{"compound": "Al3InPAs3", "space_group": "Pm", "method": "DFT (PBE)", "theoretical largest spacing between adjacent energy levels near the Fermi level [eV]": 1.401, "theoretical E_LUMO − E_HOMO [eV]": 1.401}
{"compound": "Ca3NSb", "space_group": "#221", "method": "LDA (VWN)", "theoretical bandgap [eV]": 0.39}
{"compound": "GaAlO3", "space_group": "#148", "system": "neutral Al vacancy (VAl), 40 atoms per supercell", "expt.": "GaAlO3 (alloy, R-3c): band gap = 6.45 eV (film, XPS energy-loss onset)", "method": "DFT (PBE)", "theoretical largest spacing between adjacent energy levels near the Fermi level [eV]": 3.778, "theoretical E_LUMO − E_HOMO [eV]": 0.000}
{"compound": "TiGeSi(1 1 0) surface", "space_group": "#22", "system": "slab thickness = 6.3 Å", "method": "DFT (PBE)", "remark": "doubtful: it includes the strain energy of another functional's geometry", "γ_surf [J m-2]": 1.61}
{"compound": "GaAlNP", "space_group": "#25", "system": "neutral P-on-N antisite defect (PN), 32 atoms per supercell", "method": "DFT (PBEsol)", "average outward displacement of the defect's nearest neighbors [Å]": 0.328, "maximum displacement of a host atom from its unrelaxed position [Å]": 0.387}
{"compound": "CuZn", "space_group": "#166", "method": "DFT-LDA", "mean density of states in a window of roughly ±0.2 eV centred on EF [states/eV per atom]": 0.270, "Fermi velocity averaged over the Fermi surface [10⁵ m/s]": 11.50}
{"compound": "CoNiAl2", "space_group": "#123", "method": "SevenNet-0 (machine-learned potential)", "mean atomic volume [Å³ per atom]": 11.9}
{"compound": "TlGaSe2(1 0 0) surface", "space_group": "#140", "system": "slab thickness = 7.8 Å", "method": "r2SCAN meta-GGA", "remark": "doubtful: it includes the strain energy of another functional's geometry", "γ_surf [J m-2]": 0.17}
{"compound": "ordered In0.5Ga0.5N(11-20) surface", "space_group": "#156", "system": "slab thickness = 10.1 Å", "method": "HSE06@PBE", "ionization energy [eV]": 6.07}
{"compound": "GeSSe", "system": "neutral Se vacancy (VSe) in a sheet, 36 atoms per supercell", "method": "DFT (PBE)", "vertical height h between the lowest and highest atoms [Å]": 3.061, "average outward displacement of the defect's nearest neighbors [Å]": 0.293, "maximum displacement of a host atom from its unrelaxed position [Å]": 0.294}
{"compound": "Ga3Al3P2As4", "space_group": "#8", "method": "DFT (PBE)", "isotropic shear modulus μ (Hill approximation) [GPa]": 42.97, "isotropic Young's modulus in the Voigt–Reuss–Hill (VRH) scheme [GPa]": 106.8, "Poisson's ratio (Voigt–Reuss–Hill average)": 0.242, "HV (empirical estimate) [GPa]": 6.489}
{"compound": "Al3As2P", "space_group": "#36", "method": "PBE+D3", "hole eff. mass (directional harmonic avg.) [mₑ]": 0.337, "ΔE_mix vs. P63mc AlP and P63mc AlAs [meV/atom]": 2.128}